Simulation summary

1. alpha-tantalum: PET-MAD-S 1.6 (machine-learned potential) volume 18.1 Å³/atom [experimental value: volume 18.01 Å³/atom (diffraction)]
2. Ga3P2As(010) surface (space group Imm2), d_slab = 11.8 Å: SCAN electron affinity 4.14 eV